First-principles data

Calculations on ZrMnCoGe in F-43m (-3% biaxial strain in the (001) plane) with SevenNet-0 (machine-learned potential) yield an atomic volume of 14 Å3/atom. Calculations on alpha-tungsten(VI) oxide in P4/ncc (-1.5% uniaxial strain along [110]) with PET-OMAD-S (machine-learned potential) yield an atomic volume of 13 Å3/atom. In the lab, unstrained WO3 (P4/ncc) shows a volume of 13.74 Å³/atom (diffraction). Calculations on HfZr3CN3 in Pm-3m with r2SCAN yield a ν_VRH of 0.233, a longitudinal wave velocity of the polycrystalline aggregate of 7.536 km/s, a v_t (polycrystal) of 4.447 km/s and a Debye temperature from elastic constants of 638.0 K. With LDA, we obtain for Sc2Mn3Ir in R-3m (remark: doubtful) a magnetic moment of 0.0 μB/atom. Calculations on MgCdZn2Se4 in P3m1 with PET-OMat-S+D3(BJ) (machine-learned potential) yield a Voigt–Reuss–Hill shear modulus of 19.22 GPa, an E_Hill of 51.59 GPa, a second-order elastic constant C11 of 79.94 GPa, a second-order elastic constant C12 of 44.20 GPa, a second-order elastic constant C13 of 35.75 GPa and a second-order elastic constant C33 of 99.95 GPa. With SevenNet-l3i5 (machine-learned potential), we obtain for AuIn2 in P4/mmm a heat of formation of -0.1 eV atom⁻¹. In the lab, AuIn2 (Fm-3m) shows a formation enthalpy of -18 kcal/mol (298.15 K). Calculations on Cd3HgS2Se2 in Pmm2 with mBEEF yield an atomic volume of 28 Å3/atom. With AM05, we obtain for ScZr2Ga6 in P6/mmm a density of states N(E) averaged over approximately E_F ± 0.2 eV of 0.363 states/eV per atom. With HSE06, we obtain for LiCa2PO in P4/mmm an a-axis lattice constant of 4.645 Å, a unit-cell parameter c of 3.985 Å, a mass density of 2.589 g/cc and a ⟨d_NN⟩ of 2.338 Å. With r2SCAN, we obtain for TaCo2Ni in P4/mmm (on the lattice of TaRh2Ni) a magnetic moment of 0.2 μB/atom. Calculations on LuTaN2O in Pmc21 with HSE06 yield a calculated minimum direct energy gap of 3.123 eV. Calculations on TaWIr6 in P-6m2 with HSE06 (remark: without LO-TO splitting) yield a highest optical phonon frequency at Γ of 212 cm⁻¹. With SevenNet-l3i5 (machine-learned potential), we obtain for VFe4AlSi2 in R-3m (-2.25% biaxial strain in the (10-10) plane) a lowest zone-center optical phonon frequency (negative if imaginary) of 125.1 cm⁻¹. With LDA, we obtain for Au2BrI in P-421m (at 0.5 GPa) (remark: without LO-TO splitting) a highest optical phonon frequency at Γ of 237 cm⁻¹. With HSE06, we obtain for β-strontium cyanamide a calculated bandgap energy of 4.4 eV. With PET-OMat-S (machine-learned potential), we obtain for Nb3WC2N2 in Pmm2 a lowest zone-center optical phonon frequency (negative if imaginary) of -96.56 cm⁻¹.